First-principles data

| formula | space group | case | theory | atomic volume [Å^3/atom] | experimental value |
|---|---|---|---|---|---|
| rhombohedral Sb | R-3m | - | rSCAN | 31.8 | volume 30.21 Å³/atom (299 K, diffraction) |
| ordered Mo0.4W0.6N | P-6m2, No. 187 | - | rSCAN | 10.1 | - |
| CdSiO3 | R32, No. 155 | - | MACE-MPA-0 (machine-learned potential) | 10.5 | CdSiO3 (P21/c): volume 12.62 Å³/atom (293 K, diffraction) |
| Hf3CN2 | P6322, No. 182 | - | PBEsol | 11.6 | - |
| ordered Zr0.5Ti0.5Se2 | P-4m2, No. 115 | at a pressure of 2 GPa | PBE+D3(BJ) | 21.6 | Zr0.5Ti0.5Se2 (P2/m) at ambient pressure: volume 23.13 Å³/atom (diffraction) |
| Y3GeN3O2 | Fmm2, No. 42 | - | r²SCAN | 12.6 | - |
| ordered Ni3Ge0.5Si0.5 | P4/mmm, No. 123 | (001) in-plane biaxial strain of -3% | PBE | 10.8 | - |
| VTi2HfSi8 | Pm, No. 6 | - | PBEsol | 14.2 | - |